DFT results

r2SCAN+SOC predicts that Mg3Ti2 (space group R-3m) has a volume of 20.0 Å³/atom.
MACE-MPA-0 (machine-learned potential) predicts that Be2ZnSe3 (space group Cc) has a volume of 19.5 Å³/atom.
DFT (PBEsol) predicts that CGe2Si5 (space group I-42m) (+2.25% shear strain between [110] and [001]) (remark: without LO-TO splitting) has a top optical phonon of 670 cm-1.
AK13 gives Cd2SnGeN4 (space group I-4) (remark: doubtful) a mean electronic relative permittivity of 6.694 and a long-wavelength refractive index (mean over directions) of 2.587.
Experiment gives unstrained CoPt (P4/mmm) a volume of 13.34 Å³/atom (diffraction). LAK gives L10 CoPt (space group P4/mmm) (+2.4% uniaxial strain along [110]) a volume of 14.0 Å³/atom.
GAM predicts that In3Al2PSb4 (space group R3m) ((0001) in-plane biaxial strain of +2%) has a volume of 33.9 Å³/atom.
DFT (PBEsol) predicts that GdSiO (space group C2/m) has a net moment of 0.00 μB/atom.
SevenNet-0 (machine-learned potential) predicts that YHf2N3 (space group P-3m1) (+2% [0001] uniaxial strain) has a volume of 12.6 Å³/atom.
DFT (PBEsol) gives Ba3Si5 (space group P-62m) (remark: doubtful: two programs disagree under PBEsol) an electron-phonon coupling constant λ of 0.558.
r2SCAN meta-GGA gives GeSbO2I (space group I4mm) (remark: doubtful) a hole mass (harmonic mean over directions) of 0.614 m_e.
DFT (PBEsol) predicts that CaPd2Sn (space group R-3m) (uniaxial [1-100] strain of +4.5%, laterally clamped) has a lowest optical phonon at the zone centre (negative if imaginary) of 71.59 cm⁻¹.
rVV10 predicts that SnWMoS6 (space group Cm) (uniaxial [010] strain of +2%, laterally clamped) has an energy relative to the unstrained cell of 4.073 meV/atom and a uniaxial stress, positive in tension of 3.100 GPa.